First-principles data

According to r2SCAN+rVV10, monoclinic SiGe₇ (No. 8) ((010) plane strained biaxially by +2%) has a volume per atom of 23.1 Å³/atom.
At the rigid-ion Morse (force field) level, MgZn5O6 (R3) (at 6 GPa) shows a volume per atom of 11.3 Å³/atom.
According to RPBE+D3, cubic Sb (No. 221) has a volume per atom of 29.3 Å³/atom. Experimentally, it has a volume of 31.55 Å³/atom (diffraction).
At the rVV10 level, rock-salt NiO (remark: not the ground state) shows a volume per atom of 9.6 Å³/atom. Measurements on it find a volume of 9.12 Å³/atom (diffraction).
At the r2SCAN level, hexagonal LaHg₂ (No. 191) shows a volume per atom of 26.7 Å³/atom. Experiment gives it a volume of 25.83 Å³/atom (diffraction).
According to PBEsol, monoclinic GeSi₅N₈ (No. 6) ((001) plane strained biaxially by +1%) has a volume per atom of 10.9 Å³/atom.
According to PBE, tetragonal SrCaNb₂O₆ (No. 123) has a volume per atom of 13.2 Å³/atom.
At the LDA level, HfVNb2N4 (P2/m) (-0.8% biaxial strain in the (100) plane) shows a volume per atom of 10.0 Å³/atom.
At the PBEsol+D3(BJ) level, cubic CsPbI₃ (No. 221) shows a volume per atom of 46.3 Å³/atom. As measured, CsPbI3 (Pnma) has a volume of 47.46 Å³/atom (295 K, diffraction).
According to CHGNet 0.3.0 (machine-learned potential), tetragonal BaSrHfTiO₆ (No. 129) ((001) plane strained biaxially by -1.5%) has a volume per atom of 13.4 Å³/atom.
At the PET-OMat-S (machine-learned potential) level, trigonal In₂AlPSb₂ (No. 156) (at p = 2 GPa) shows a volume per atom of 29.7 Å³/atom.
At the PBE level, trigonal Ga₃AlAs₄ (No. 156) shows a volume per atom of 23.7 Å³/atom.
According to PET-OMAD-S (machine-learned potential), cubic BP ((111) plane strained biaxially by -1.5%) has a volume per atom of 11.2 Å³/atom. In experiments on unstrained BP (F-43m), the volume is 11.77 Å³/atom (diffraction).
According to LDA, trigonal HfSnS₂Se₂ (No. 156) has a volume per atom of 22.7 Å³/atom.
According to PBE, rhombohedral TaWCSi (No. 160) has a volume per atom of 13.7 Å³/atom.
At the MACE-MPA-0 (machine-learned potential) level, tetragonal GeSb₂S₄ (No. 119) shows a volume per atom of 23.4 Å³/atom.